| Crystal | Space group | Case | Theory | Remark | Ionization potential (IP) [eV] | observed |
|---|---|---|---|---|---|---|
| nickel phosphorus trisulfide(001) slab | No. 12 | terminated by 3 S, with P beneath, from the bulk band edges | r²SCAN+rVV10 | - | 6.19 | NiPS3 (C2/m): ionisation energy 6.2 eV (UV photoelectron spectroscopy) |
| Ag2InGaTe2Se2(110) slab | No. 5 | Se-terminated, with Ga beneath, from the bulk band edges | HSE06 hybrid DFT | - | 5.84 | - |
| Sb3AsSe6(10-1) slab | No. 11 | Se-terminated, with Sb, Se and Sb beneath, from the bulk band edges | HSE06 hybrid DFT | - | 5.24 | - |
| potassium scandium molybdate(10-10) slab | No. 164 | terminated by O (out of MoO2), with MoO (out of MoO2) and 2 O beneath, from the bulk band edges | HSE06 hybrid DFT | - | 10.24 | - |
| Cr4GeS8(100) slab | No. 216 | terminated by 2 S, with 2 S and 2 Cr beneath, from the bulk band edges | r2SCAN meta-GGA | - | 5.76 | - |
| breyite (calcium metasilicate) | No. 2 | (011)-oriented surface, O-terminated, with CaO2 beneath, from the bulk band edges | HSE06 hybrid DFT | - | 7.97 | - |
| NiCr2Se4 | C2/m | (100) surface, ending in half a plane of Ni over Se, from the bulk band edges | r2SCAN meta-GGA | - | 5.04 | - |
| titanium triselenide(001) slab | No. 11 | terminated by 2 Se, with Ti beneath, from the bulk band edges | r²SCAN+rVV10 | - | 5.09 | - |
| Ag2NiGaF7 weberite(011) slab | - | terminated by 2 F (out of 3 F), with F beneath, from the bulk band edges | r²SCAN+U | - | 7.27 | - |
| Ba2NdBiO6(001) slab | No. 12 | terminated by a half-occupied layer of Bi, with 2 O beneath, from the bulk band edges | HSE06 hybrid DFT | 4f levels left out | 5.18 | - |
| C4H6O7Sr | P21 | (100) surface, ending in O over half a plane of H and H, from the bulk band edges | r²SCAN+rVV10 | - | 6.95 | - |
| Sr3MnSi2O8(0001) slab | No. 164 | O-terminated, with a half-occupied layer of Sr and Si beneath, from the bulk band edges | r²SCAN+U | - | 5.26 | - |
| Ca2GaNbO6(110) slab | No. 12 | terminated by a half-occupied layer of Ga, with O beneath, from the bulk band edges | r2SCAN meta-GGA | - | 5.92 | - |
| Cd2BeO3 | Cmc21 | (310) surface, ending in O over Cd, from the bulk band edges | HSE06 hybrid DFT | - | 6.20 | - |
| witherite (BaCO3) | Pnma | (100) surface, ending in CO3 over 2 Ba, from the bulk band edges | HSE06 hybrid DFT | - | 6.84 | - |
| Ba2ZnTeO6(110) slab | No. 225 | terminated by 2 O, with Ba2ZnTeO2 beneath, from the bulk band edges | r2SCAN meta-GGA | - | 6.57 | - |
| Ca2BN2H(001) slab | No. 62 | Ca-terminated, with N beneath, from the bulk band edges | HSE06 hybrid DFT | - | 5.56 | - |
| C8H18Cu3N12O6S2(1-10) slab | No. 2 | terminated by H (out of HN), with a half-occupied layer of H, N (out of HN) and H beneath, from the bulk band edges | r²SCAN+rVV10 | - | 5.43 | - |
| MnGe(BO3)2 | R-3 | (01-12) surface, ending in B over O, from the bulk band edges | r²SCAN+U | - | 7.13 | - |
| La3Gd5O12(101) slab | No. 24 | O-terminated, with GdO, La2O2, GdO, O and LaO2 beneath, from the bulk band edges | r2SCAN meta-GGA | - | 4.62 | - |
| C10H8Br4CdN2(11-2) slab | No. 14 | terminated by HBr (out of HBr2), with N beneath, from the bulk band edges | r²SCAN+rVV10 | - | 6.54 | - |
| Hf3O3N2(010) slab | No. 8 | Hf3O3N2-terminated, with Hf3O3N2 beneath, from the bulk band edges | HSE06 hybrid DFT | - | 5.94 | - |
| Mg2HgCdSe4(001) slab | No. 121 | terminated by Hg (out of HgCd), with 2 Se beneath, from the bulk band edges | r²SCAN+rVV10 | - | 6.08 | - |
| NaPr2OsO6 | P21/c | (001) surface, ending in half a plane of Pr over O, from the bulk band edges | HSE06 hybrid DFT | 4f levels left out | 3.55 | - |